Computed values

Compound; Symmetry; System; Method; Result; experimental value
NaBO2; R-3c; -; BEEF-vdW, with its ensemble's spread; formation energy -2.29 eV/atom; formation enthalpy = -977 kJ/mol, or -2.531 eV/atom (298 K)
pyrite ferrous disulfide; -; -; HSEsol; static dielectric constant 11.4; static permittivity = 26.31 (infrared reflectivity oscillator fit)
wolframite-type zinc tungsten oxide; -; r²SCAN-relaxed geometry; G0W0@r²SCAN, plus r²SCAN's shift by spin-orbit coupling; computed least direct gap 4.57 eV; -
defect pyrochlore silver metaantimonate; -; -; B3LYP; computed least direct gap 2.20 eV; band gap = 2.3 eV (powder, spectroscopic ellipsometry)
Fe4PrP12; Im-3, #204; -; PBE; "elastic constant C33 322 GPa; elastic constant C44 114 GPa; elastic constant C66 114 GPa"; -
Ruddlesden–Popper Ti2Sr3O7; -; -; vdW-DF-cx; computed band gap 1.94 eV; band gap = 3.44 eV (powder, 295 K, diffuse reflectance)
cubanite (CuFe2S3); Pnma; -; MS2; "isotropic shear modulus 23.3 GPa; isotropic Young's modulus 62.8 GPa; isotropic Poisson's ratio 0.346; elastic constant C11 109 GPa; elastic constant C12 47.3 GPa; elastic constant C13 48.9 GPa"; -
ilmenite iron titanium trioxide; -; -; B3LYP; formation energy -2.68 eV/atom; formation enthalpy = -2.5537 eV/atom (ilmenite, 298.15 K)
lutetium nickel borocarbide; I4/mmm, #139; -; r²SCAN+rVV10; "isotropic shear modulus 84.8 GPa; isotropic Young's modulus 224 GPa; isotropic Poisson's ratio 0.321; elastic constant C11 310 GPa; elastic constant C12 178 GPa; elastic constant C13 139 GPa"; C11 = 293.9 GPa (77 K, ultrasonic phase method), C12 = 163.4 GPa (77 K, ultrasonic phase method)
RTP (RTP); -; -; r2SCAN; elastic constant C66 48.1 GPa; -
Heusler InTiNi2; -; -; vdW-DF3-opt2; "spin moment of Ni 0.00 μB; spin moment of Ti 0.00 μB"; -
Yb2Ni12P7; P-6; -; rVV10; magnetic moment 0.00 μB/atom; -
cooperite (platinous sulfide); -; r²SCAN-relaxed geometry; r²SCAN0; computed band gap 2.54 eV; optical gap = 0.8 eV (300 K, direct)
Ca3Al2Si3O12; Ia-3d; -; AM05; lattice constant a 11.863 Å; a = 11.851 Å (grossular, synthetic end member)
orthorhombic barium disilicate; -; -; r²SCAN+D3; electronic permittivity 2.65; -
Nb2CAs MAX phase; P6_3/mmc, #194; -; revPBE; "lattice constant a 3.347 Å; lattice constant c 12.034 Å"; a = 3.31, c = 11.9 Å (MAX phase)